[DFT-PBE] Dy9Mn7Au14 (I4mm, #107): E_f = -0.32 eV/atom
[LAK] HfSiO4 (F-43m) (remark: doubtful: it includes the strain energy of another functional's geometry): E_f = -3.34 eV/atom; vs measured: HfSiO4 (I41/amd): formation enthalpy -2050 kJ/mol (powder, 298 K, drop solution calorimetry)
[DFT-PBE] IrRuGe2 (Pmc21, #26): E_f = -0.26 eV/atom
[SCAN] Ta2NbAl9 (C2/m, #12) (remark: doubtful: it includes the strain energy of another functional's geometry): E_f = -0.39 eV/atom
[DFT-PBE] MoRu2 (Fd-3m, #227): E_f = 0.31 eV/atom
[r2SCAN+SOC] ZnAu2Sb2 (I4/mmm, #139) (remark: doubtful: it includes the strain energy of another functional's geometry): E_f = 0.25 eV/atom
[SevenNet-0 (machine-learned potential)] cubic strontium zirconate: E_f = -3.22 eV/atom; vs measured: SrZrO3 (Pnma): formation enthalpy -1767.3 kJ/mol (298 K)
[DFT-PBE] stannite-type Cu2HgSnSe4: E_f = -0.28 eV/atom
[DFT-PBEsol] PdNiGe2 (P21/m, #11) (remark: doubtful: it includes the strain energy of another functional's geometry): E_f = -0.41 eV/atom
[DFT-PBE] ScGaSi2O7 (C2, #5): E_f = -2.73 eV/atom
[DFT-PBEsol] BaAl2HfO6 (P4/mmm, #123): E_f = -3.01 eV/atom
[DFT-PBE] ordered PdGe0.25Si0.75 (R3, #146): E_f = -0.36 eV/atom
[PET-OMat-S (machine-learned potential)] WMoS2Te2 (P-6m2) (remark: doubtful: it includes the strain energy of another functional's geometry): E_f = -0.40 eV/atom
[PBE+D2] ordered GaSb0.25P0.75 (P-43m, #215) (remark: doubtful: it includes the strain energy of another functional's geometry): E_f = -0.30 eV/atom
[DFT-r2SCAN] CoNi3Al4 (Pm, #6) (remark: doubtful: it includes the strain energy of another functional's geometry): E_f = -0.53 eV/atom
[MACE-MPA-0 (machine-learned potential)] PdO2 (palladium dioxide) (I41/amd, #141): E_f = -0.32 eV/atom